Simulation summary

PdTe2 (P-3m1), -1% equibiaxial strain in (0001) | DFT (PBE) | cell volume per atom 26 Å³ per atom [lab value: unstrained PdTe2 (P-3m1): volume 23.90 Å³/atom (113 K, diffraction)]